First-principles data

* Ge₂Si (P3m1), -2.25% biaxial strain in (0001), no Poisson relaxation: HSE06 computed band-gap energy 0.92 eV
* scheelite-type VScO₄: r²SCAN+rVV10 computed band-gap energy 2.77 eV; vs expt.: VScO4 (I41/amd): optical gap 3.49 eV (77 K, lowest band of the luminescence excitation spectrum)
* TaVC2 (Pmmn): GAM computed band-gap energy 0.00 eV
* BeSr₃N₂O (P4/mmm): DD-r²SCANH computed band-gap energy 2.66 eV